NaSrBi (space group P-62m) by r²SCAN+rVV10 -> volume 33 Å³/atom
orthorhombic Cs2CuO2 (space group Ibam, orthorhombic) by r2SCAN meta-GGA -> volume 22 Å³/atom; vs measured: Cs2CuO2 (I4/mmm): volume 23.03 Å³/atom (diffraction)
Fe2P-type Mn2P (space group P-62m, hexagonal) by r2SCAN meta-GGA -> volume 12 Å³/atom; vs measured: volume 12.26 Å³/atom (diffraction)
orthorhombic Cs2Te (space group Pnma, orthorhombic) by r2SCAN meta-GGA -> volume 53 Å³/atom